Formula  Symmetry  Case  expt.  Method  Remark  Result
rhombohedral SrNiCl<sub>6</sub>  R-3  -  -  SCAN+rVV10  -  calculated electronic band gap 0.94 eV
tetragonal CdPt<sub>2</sub>Al  P4/mmm  in the unit cell of MgPt<sub>2</sub>Al  -  r²SCAN  -  density of states within about 0.2 eV of the Fermi energy 0.341 states/eV per atom; Fermi velocity averaged over the Fermi surface 7.013 10⁵ m/s; G<sub>Hill</sub> 61.03 GPa; modulus of elasticity (Hill average) 167.9 GPa; single-crystal elastic constant C11 270.2 GPa; single-crystal elastic constant C12 201.8 GPa
trigonal PdCu<sub>2</sub>Te<sub>6</sub>  P-31m  +1.5% equibiaxial strain in (0001)  -  WC+SOC  -  density of states within about 0.2 eV of the Fermi energy 0.553 states/eV per atom
rhombohedral Bi<sub>2</sub>Se<sub>2</sub>S  R3m  -  -  HSE  doubtful: it includes the strain energy of another functional's geometry  E<sub>form</sub> -0.34 eV atom⁻¹
orthorhombic Ti<sub>5</sub>C<sub>2</sub>N<sub>3</sub>  Immm  -  -  GGA-PBEsol  -  bulk elastic modulus 288 GPa
MnZn3Pt12  Im-3m  -  -  optB88-vdW  -  density of states within about 0.4 eV of the Fermi energy 0.783 states/eV per atom; DOS spin polarization near E<sub>F</sub> 9.30 %; largest on-site spin moment 3.602 μ_B
Rh4PtSi2  R-3m  on the lattice of Rh4NiSi2  -  r²SCAN  -  calculated electronic band gap 0.00 eV
PdCuPTe2  Cmc21  -  -  r²SCAN  -  D<sub>calc</sub> 6.916 g cm⁻³; average nearest-neighbour interatomic distance 2.503 angstrom; lattice constant a 4.003 angstrom; lattice constant b 17.35 angstrom; length of lattice vector c 6.308 angstrom; ⟨d⟩ from the Pd site to its 6 NNs 2.607 angstrom
trigonal CaSn<sub>2</sub>S<sub>3</sub>  P-3m1  -  -  r²SCAN  -  volume 24.4 Å³/atom
orthorhombic TiBrI<sub>2</sub>  Ama2  uniaxially strained by +1% along [010]  -  DFT-LDA  doubtful: the k-mesh, or the interpolation on it, may be too coarse  magnetization M 0.12 μB per atom
monoclinic InSe  C2/m  -1% equibiaxial strain in (100)  unstrained InSe (phase not stated): electron mass 0.143 m_e  HSE06+D3  -  CBM effective mass 0.24 m0
Sn3VS2Se6  P3m1  -  -  HSE  -  magnetization M 0.08 μB per atom
orthorhombic NbWRuCu<sub>5</sub>  Pmm2  in the unit cell of NbWRuCo<sub>5</sub>  -  DFT-LDA  -  calculated electronic band gap 0.00 eV
rhombohedral LaCuO<sub>3</sub>  R-3c  -1% equibiaxial strain in (0001)  -  GGA-PBEsol  -  calculated electronic band gap 0.00 eV
cubic CdSrCrSnO<sub>6</sub>  F-43m  -  -  r²SCAN  -  volume 12.0 Å³/atom
tetragonal Ta<sub>2</sub>RuGe<sub>2</sub>  P4/mbm  -  -  DFT-LDA  -  density of states within about 0.2 eV of the Fermi energy 0.317 states/eV per atom
trigonal Li<sub>2</sub>SnF<sub>6</sub>  P321  -  -  evGW0@r²SCAN  -  calculated direct band gap 10.73 eV
monoclinic Zr<sub>2</sub>Au<sub>4</sub>Ag<sub>3</sub>  C2/m  -  -  r²SCAN  -  density of states within about 0.2 eV of the Fermi energy 0.392 states/eV per atom
tetragonal RhNi<sub>2</sub>Cu<sub>2</sub>Al<sub>5</sub>  P4mm  -0.5% equibiaxial strain in (001)  -  GGA-PBEsol  -  volume 12.4 Å³/atom
monoclinic Nb<sub>2</sub>Mo<sub>3</sub>Se<sub>10</sub>  Cm  -3.6% equibiaxial strain in (001)  -  r²SCAN+D3(BJ)  -  lattice constant a 12.48 angstrom; lattice constant b 3.245 angstrom; length of lattice vector c 15.12 angstrom; D<sub>calc</sub> 7.099 g cm⁻³; average nearest-neighbour interatomic distance 2.528 angstrom; distance from niobium to the closest atom in its first coordination shell 2.533 angstrom
La2Sn2O7  Fd-3m  -3% uniaxial strain along [110]  -  r²SCAN  -  strain energy 9.607 meV/atom; stress along the uniaxial loading direction (positive for tension) -7.151 GPa
tetragonal TiNiCo<sub>6</sub>  P4/mmm  33% unlike-species pairs, P4/mmm ordering  -  WC  -  magnetization M 1.08 μB per atom
C49 ZrSi<sub>2</sub>  -  -  volume 16.71 Å³/atom (diffraction)  r²SCAN  -  volume 16.8 Å³/atom
cubic FeIr<sub>2</sub>Ga  Fm-3m  P = 6 GPa  -  r²SCAN  -  calculated electronic band gap 0.00 eV
tetragonal Ca<sub>3</sub>RuFe<sub>2</sub>O<sub>9</sub>  P4/mmm  -  -  GGA-PBEsol  -  E<sub>form</sub> -2.01 eV atom⁻¹
half-Heusler ErNiBi  -  -  -  LDA+U  -  volume 20.8 Å³/atom
monoclinic CCl<sub>2</sub>OS  P2<sub>1</sub>/c  -  -  r²SCAN+D3(BJ)  -  G<sub>Hill</sub> 5.14 GPa; modulus of elasticity (Hill average) 12.93 GPa; isotropic Poisson ratio (VRH) 0.258
tetragonal Be<sub>2</sub>Cd<sub>3</sub>SSe<sub>4</sub>  I-4m2  +3% biaxial strain parallel to (001), zero out-of-plane strain  -  HSE  -  calculated electronic band gap 1.93 eV
rhombohedral Ba<sub>2</sub>CoB<sub>2</sub>O<sub>6</sub>  R-3m  +3.6% equibiaxial strain in (0001)  -  mBEEF  -  DOS spin polarization near E<sub>F</sub> -100 %; largest on-site spin moment 2.663 μ_B
orthorhombic Cu<sub>3</sub>VSe<sub>4</sub>  Pmn2<sub>1</sub>  -  -  GGA-PBEsol  -  E<sub>form</sub> -0.30 eV atom⁻¹
tetragonal Ta<sub>5</sub>Mn<sub>4</sub>Rh  P4/mmm  -  -  HSE  -  calculated electronic band gap 0.00 eV
tetragonal Ba<sub>5</sub>Hf<sub>4</sub>O<sub>13</sub>  I4/mmm  uniaxially strained by +1% along [001]  -  r²SCAN  -  volume 15.2 Å³/atom